Q: What does LDA give for InNi2Sb (space group No. 31) (uniaxially strained by -4.5% along [001], zero transverse strain)?
A: The calculated band gap is 0.00 eV.

Task: estimate the PBE+U result for ZnHgS2 (space group No. 156) ((0001) biaxial strain, ε = -2.4%).
Answer: energy relative to the unstrained cell 8.869 meV/atom and mean in-plane stress, positive in tension -2.428 GPa

Task: estimate the MACE-MPA-0 (machine-learned potential) result for Os2RbS6 (space group No. 227).
Answer: lowest optical phonon at the zone centre (negative if imaginary) -103.7 cm⁻¹

Task: estimate the optB88-vdW result for carbon (space group No. 69) (uniaxial [100] strain of +1%) (remark: without LO-TO splitting).
Answer: top optical phonon 1540 cm-1
In the lab, C (Fmmm) shows a highest zone-centre phonon of 1584 cm⁻¹ (nanostructure, Raman).

Task: estimate the AM05 result for TiTa5C3N3 (space group No. 44) (remark: doubtful: it includes the strain energy of another functional's geometry).
Answer: energy of formation -0.73 eV/atom

Task: estimate the MACE-MPA-0+D3(BJ) (machine-learned potential) result for TiSn3Se8 (space group P-3m1) (+1% uniaxial strain along [1-100]).
Answer: volume 24.9 Å³/atom

Q: What does PBE give for GaAlIn2O6 (space group No. 8) ((001) biaxial strain, ε = +1.5%)?
A: The mean electron mass is 0.25 m_e.

Q: What does LDA give for NbRuBa2O6 (space group No. 123) (uniaxial [110] strain of +3%)?
A: The density of states within about 0.2 eV of the Fermi level is 0.433 states/eV per atom, the spin polarisation near the Fermi level is -5.47 % and the largest spin moment on one atom is 0.366 μB.

Task: estimate the PBEsol result for rock-salt TiN (space group Fm-3m) (+5.4% shear strain between [110] and [001]).
Answer: calculated band gap 0.00 eV
When unstrained TiN (rock-salt (B1), Fm-3m) is measured, the band gap is 0 eV (a metal, no gap).

Q: What does PBE give for lanthanum scandate (space group No. 12) (under 12 GPa)?
A: The volume is 13.1 Å³/atom.
Experimentally, LaScO3 (Pnma) at ambient pressure has a volume of 13.31 Å³/atom (diffraction).

Q: What does PBEsol give for antifluorite Rb2Se (space group Fm-3m)?
A: The volume is 42.0 Å³/atom.
Measurements on it find a volume of 42.97 Å³/atom (diffraction).

Task: estimate the PBE+U result for Co3V3Li4O12 (space group No. 22).
Answer: net moment 0.46 μB/atom

Task: estimate the PBEsol result for InAl5P6 (space group Pmm2).
Answer: bulk modulus 83 GPa

Q: What does PBE give for Ti3C2Ge MAX phase (+1.5% equibiaxial strain in (0001), other strain components zero)?
A: The density of states within about 0.4 eV of the Fermi level is 0.312 states/eV per atom.

Q: What does PBEsol give for SnBa3S4 (space group No. 221)?
A: The volume is 30.2 Å³/atom.

Task: estimate the LDA result for Zn6PbS7 (space group No. 160).
Answer: volume 20.1 Å³/atom

Q: What does PBE give for Ti5TaC4 (space group P3m1)?
A: The net moment is 0.07 μB/atom.

Task: estimate the PET-OMat-S (machine-learned potential) result for InZr2Te3 (space group No. 164).
Answer: shear modulus (Hill average) 15.09 GPa, Young's modulus (Hill average) 40.28 GPa, elastic constant C11 63.46 GPa, elastic constant C12 24.61 GPa, elastic constant C13 34.70 GPa and elastic constant C33 50.65 GPa

Task: estimate the PBEsol result for TlI-type AgCl (space group Cmcm) (remark: doubtful: it includes the strain energy of another functional's geometry).
Answer: energy relative to the rocksalt structure 17.73 meV/atom

Task: estimate the PBE result for a two-dimensional (2D) nanosheet of TiZrPtS6.
Answer: mean electron mass 1.37 m_e

Task: estimate the PBEsol result for 6H-SiC (space group P63mc) (+1% biaxial strain in the (0001) plane).
Answer: mean electron mass 0.49 m_e
When unstrained SiC (6H, P63mc) is measured, the electron mass is 0.61 m_e.

Q: What does MACE-MPA-0 (machine-learned potential) give for Sn3CuAu2 (space group No. 12)?
A: The volume is 22.4 Å³/atom.

Q: What does PET-MAD-S 1.6+D3(BJ) (machine-learned potential) give for Na5Cl4Br (space group No. 166) ((0001) biaxial strain, ε = -1.2%)?
A: The energy relative to the unstrained cell is 1.021 meV/atom and the mean in-plane stress, positive in tension is -0.620 GPa.

Task: estimate the GFN1-xTB (tight binding) result for In4NPAs2 (space group No. 6) (uniaxial [010] strain of +2.4%).
Answer: energy relative to the unstrained cell 2.588 meV/atom and uniaxial stress, positive in tension 1.372 GPa

Task: estimate the GLLB-SC result for tetragonal PbTiO3 (space group P4mm).
Answer: hole mass (harmonic mean over directions) 0.575 m_e

Task: estimate the PET-MAD-S 1.6 (machine-learned potential) result for VScSi2 (space group No. 31) ((001) biaxial strain, ε = -1%).
Answer: energy relative to the unstrained cell 2.757 meV/atom and mean in-plane stress, positive in tension -2.933 GPa

Q: What does PET-OMat-S (machine-learned potential) give for InSc2YN4 (space group No. 119) ((110) biaxial strain, ε = +1.2%)?
A: The energy relative to the unstrained cell is 3.930 meV/atom and the mean in-plane stress, positive in tension is 4.163 GPa.

Q: What does MACE-MPA-0 (machine-learned potential) give for Mn2CaPAs (space group No. 107) (remark: doubtful: it relaxed to a cell whose proportions differ from the given one's by over 8%)?
A: The bulk modulus is 63 GPa.

Task: estimate the WC result for hcp chromium (remark: doubtful: it includes the strain energy of another functional's geometry).
Answer: energy relative to the bcc structure 424.0 meV/atom

Task: estimate the PBE0 result for AlB3N4 (space group No. 187).
Answer: calculated band gap 4.51 eV

Q: What does B3LYP give for AgLi4Br5 (space group No. 139) (under 0.5 GPa)?
A: The calculated smallest direct gap is 5.013 eV.

Q: What does GLLB-SC give for a two-dimensional (2D) nanosheet of Mo2SeS3 (uniaxial ε = -1.2% along the shortest lattice translation)?
A: The mean electron mass is 0.55 m_e.